First-principles data

1. monoclinic TiRu₃O₈ [P2/m], -3% biaxial strain in the (001) plane: GFN1-xTB (tight binding) strain energy per atom 13.61 meV/atom, mean in-plane normal stress in the tension-positive convention -6.654 GPa
2. tetragonal Sr₂ZrPbO₆ [P4/mmm]: revPBE (remark: doubtful: it includes the strain energy of another functional's geometry) ΔEf -2.27 eV per atom
3. orthorhombic MnTiO₂Br₂ [Pmm2]: rev-vdW-DF2 maximum local spin moment 4.304 μ_B
4. tetragonal Pb₂CuCdO₄ [P4/mmm], at 3 GPa: PBE ΔV/V -4.131 %
5. hexagonal gallium(II) telluride [P6₃mc]: PBE+D3(BJ) K0 27 GPa; vs expt.: GaTe (C2/m): bulk modulus = 36.1 GPa (high-pressure diffraction)
6. cubic Al₄PN₃ [P4̄3m]: MACE-MPA-0 (machine-learned potential) (remark: without LO-TO splitting) highest optical phonon frequency at Γ 568 1/cm
7. rhombohedral Sn₂PbSi [R3m], on the lattice of Sn2GeSi: PBEsol calculated bandgap 0.00 eV
8. tetragonal Hf₂Cd [I4/mmm]: rVV10 ΔEf -0.08 eV per atom
9. tetragonal HfRuSe₄ [P4/mmm]: PBEsol mass per unit volume 8.195 g/cm3, mean NN distance 2.660 Å, a 4.382 Å, unit-cell parameter c 6.283 Å, average of the 4 shortest interatomic distances from the Ru site 2.641 Å
10. trigonal Pd₂Mg₃ [P3̄m1]: PBE DOS near EF (about ±0.2 eV) 0.377 states/eV per atom
11. orthorhombic Co₄NiSi₁₀ [Immm], at 8 GPa: LDA DOS near EF (about ±0.4 eV) 0.275 states/eV per atom
12. monoclinic RuRhAl₂ [Pm]: PBEsol DOS near EF (about ±0.4 eV) 0.348 states/eV per atom